First-principles data

Compound  Symmetry  Case  Theory  Remark  Result  lab value
CoAl  No. 59  (100) facet, 6.7 Å thick film  DFT-PBE  -  mean distance to the closest neighbouring atom 2.436 Å; distance between the top and bottom atomic planes of the slab 5.609 Å; smallest interatomic separation 2.407 Å  -
LaNiZn  No. 189  -  DFT (LDA)  doubtful: it includes the strain energy of another functional's geometry  E$_{f}$ -0.28 eV atom⁻¹  -
ordered InP$_{0.5}$As$_{0.5}$  No. 8  -  PET-OMAD-S (machine-learned potential)  -  cell volume per atom 26.8 Å³ per atom  -
Bi3SbTe6  Cm  sheet, 1 layer  HSE06+D3(BJ)  -  theoretical electronic band gap 1.34 eV  -
NiPt  -  (100) thin film, approx. thickness: 9 Å, orientation: {111} (parent cubic basis), substitution: Pd for outermost Pt  DFT (r2SCAN)  -  WF 4.89 eV  -
TiO$_{2}$  No. 180  (11-20) facet, 9.5 Å thick film  DFT-PBEsol  -  E$_{surf}$ 0.65 J m⁻²  TiO2 (rutile, P42/mnm): mean surface energy 2.2 J/m² (calorimetry)
FeCoNi  P3m1  -  DFT (r2SCAN)  -  net magnetization 1.76 μB/atom  Fe0.333Co0.333Ni0.333 (alloy, Fm-3m): saturation moment per atom 1.702 μB (5 K, SQUID magnetometry)
InGa$_{2}$N$_{3}$  No. 36  (100) facet, 5.0 Å thick film  DFT-PBEsol  -  IP 5.97 eV  -